Calculated properties

We ran r²SCAN+rVV10 on K2Zr2W13Bi2 in No. 129 and found that its ρ_calc is 11.38 g/cc, its signed distance to the hull of all other phases (positive above) is 113 meV per atom, its E_coh is 6.78 eV/atom and its electronic DOS g(EF) is 0.40 per eV per atom. We ran r²SCAN+rVV10 on RbNa2Y3Hg6 in No. 129 and found that its ρ_calc is 8.62 g/cc, its signed distance to the hull of all other phases (positive above) is 35 meV per atom, its E_coh is 2.11 eV/atom and its electronic DOS g(EF) is 0.58 per eV per atom. We ran r²SCAN+U+rVV10 on CuReO4 in P21/c and found that its compression modulus is 72 GPa. In experiments on CuReO4 (I41cd), the bulk modulus is 26 GPa (295 K, synchrotron X-ray diffraction in a diamond anvil cell with helium). We ran r²SCAN+rVV10 on K2Sn2O3 in No. 53 and found that its shear modulus of elasticity is 23 GPa and its elastic modulus is 55 GPa. When Gd6O(CO3)6(OH)4 in No. 143 is calculated with r²SCAN, the shear modulus of elasticity is 41 GPa and the elastic modulus is 108 GPa. When hydrogen in an interstitial position (H_i) in AgCuHgSnS4 in No. 82 is calculated with r²SCAN, against HSE06's band edges, the E_f(H_i⁺, EF = E_VBM) is 0.55 eV. When Sc4RuBr6 in Pbam is calculated with r²SCAN+rVV10, the average volume per atom is 28.2 Å³/atom. We ran r²SCAN+rVV10 on Cs4Te3Se in No. 55 and found that its total magnetic moment per atom is 0.00 μB per atom. When the (015) facet of TiTa2WP4 in No. 25 is calculated with r²SCAN, the surface energy γ is 2.28 J/m2. When Ac3ThRh4 in No. 25 is calculated with r²SCAN, the ρ_calc is 10.94 g/cc, the signed distance to the hull of all other phases (positive above) is 47 meV per atom, the E_coh is 5.54 eV/atom and the electronic DOS g(EF) is 0.39 per eV per atom. When MnFe2Co3 in No. 123 is calculated with r²SCAN, the calculated bandgap energy is 0.00 eV. We ran r²SCAN+rVV10 on InTa2WSe6 in No. 174 and found that its average volume per atom is 24.4 Å³/atom. When zinc-blende BeTe is calculated with HSE, the calculated bandgap energy is 2.69 eV. Experimentally, BeTe (F-43m) has a band gap of 2.7 eV (zincblende). When V3(BO3)2 in No. 58 is calculated with r²SCAN+U, the ρ_calc is 4.10 g/cc and the signed distance to the hull of all other phases (positive above) is 16 meV per atom. We ran r²SCAN on Mg4InGa7Te16 in P1 and found that its average volume per atom is 32.9 Å³/atom. We ran r²SCAN+U on AlV2O2(BO3) in No. 55 and found that its shear modulus of elasticity is 94 GPa and its elastic modulus is 242 GPa. When NaLiCuAl4Si2 in I4mm is calculated with r²SCAN, the ρ_calc is 2.64 g/cc, the signed distance to the hull of all other phases (positive above) is 32 meV per atom, the E_coh is 3.54 eV/atom and the electronic DOS g(EF) is 0.17 per eV per atom. We ran r²SCAN+rVV10 on Li4Pd2SnGe in No. 160 and found that its enthalpy of formation is -0.55 eV/atom. When Li11N4H in P63mc is calculated with r²SCAN, the average volume per atom is 8.6 Å³/atom. When Al7Te8I3Cl2 in No. 1 is calculated with r²SCAN+D4, the compression modulus is 20 GPa. We ran r²SCAN+U on AuCrO2 in No. 166 and found that its total magnetic moment per atom is 0.00 μB per atom. When Ba5AgSi2O in No. 140 is calculated with r²SCAN+rVV10, the enthalpy of formation is -0.90 eV/atom. We ran r²SCAN on helium in an interstitial position (He_i) in Mg2Zr6N9 in No. 36 and found that its single-atom helium binding energy in the host is -2.42 eV, its ΔV on adding one He atom is 9.1 Å^3 and its change in the cell's net magnetic moment due to a single helium interstitial is 0.00 Bohr magnetons. We ran r²SCAN on Dy2Pd2O7 in No. 227 and found that its average volume per atom is 11.8 Å³/atom.